Simulation summary

* KLaZrTiO6 (P2/m): PBE+U (remark: without LO-TO splitting) highest zone-center phonon frequency 766 cm⁻¹
* 2H-SiC (P6_3mc), +2.4% uniaxial strain parallel to [1-100]: PBEsol (remark: without LO-TO splitting) highest zone-center phonon frequency 818 cm⁻¹ [measured: unstrained SiC (3-layer polytype, F-43m): highest zone-centre phonon = 795 cm⁻¹ (Raman)]
* ZnSiN2 (P-6m2): vdW-DF (remark: without LO-TO splitting) highest zone-center phonon frequency 689 cm⁻¹
* ordered Hf0.5Zr0.5SSe (P-3m1): LDA (remark: without LO-TO splitting) highest zone-center phonon frequency 333 cm⁻¹
* ScBSb2 (Cm): MACE-MPA-0 (machine-learned potential) (remark: without LO-TO splitting) highest zone-center phonon frequency 733 cm⁻¹
* Ba2RuTiO6 (P4/mmm): PBEsol (remark: without LO-TO splitting) highest zone-center phonon frequency 659 cm⁻¹
* ordered Sn0.5Ge0.25Si0.25O2 (Cmm2): MACE-MPA-0 (machine-learned potential) (remark: without LO-TO splitting) highest zone-center phonon frequency 800 cm⁻¹
* Na2MgSn (P63/mmc), +2% uniaxial strain along [0001]: WC (remark: without LO-TO splitting) highest zone-center phonon frequency 248 cm⁻¹
* ZrSiO4 (F-43m): PBEsol (remark: without LO-TO splitting) highest zone-center phonon frequency 1045 cm⁻¹ [measured: ZrSiO4 (zircon, tetragonal, I41/amd): highest zone-centre phonon = 1008 cm⁻¹ (Raman spectroscopy)]
* C15 TiCo2 (Fd-3m): PET-OMat-S (machine-learned potential) (remark: without LO-TO splitting) highest zone-center phonon frequency 366 cm⁻¹
* Sc5InN6 (P2/m), -2% uniaxial strain along [010]: PBE (remark: without LO-TO splitting) highest zone-center phonon frequency 633 cm⁻¹
* AuZn2 (I4/mmm): PET-MAD-S 1.6 (machine-learned potential) (remark: without LO-TO splitting) highest zone-center phonon frequency 170 cm⁻¹
* ordered Ba0.5Ca0.5HfO3 (Amm2): LDA (remark: without LO-TO splitting) highest zone-center phonon frequency 822 cm⁻¹
* ordered Rb3In0.5Al0.5O3 (Cm): SevenNet-l3i5 (machine-learned potential) (remark: without LO-TO splitting) highest zone-center phonon frequency 654 cm⁻¹
* Sn3Si7 (R3m), -2.4% biaxial strain in the (0001) plane: PBEsol (remark: without LO-TO splitting) highest zone-center phonon frequency 475 cm⁻¹
* beta-Si3N4, under an applied pressure of 10 GPa: r2SCAN (remark: without LO-TO splitting) highest zone-center phonon frequency 1114 cm⁻¹ [measured: Si3N4 (P63/m) at ambient pressure: highest zone-centre phonon = 1047 cm⁻¹ (Raman)]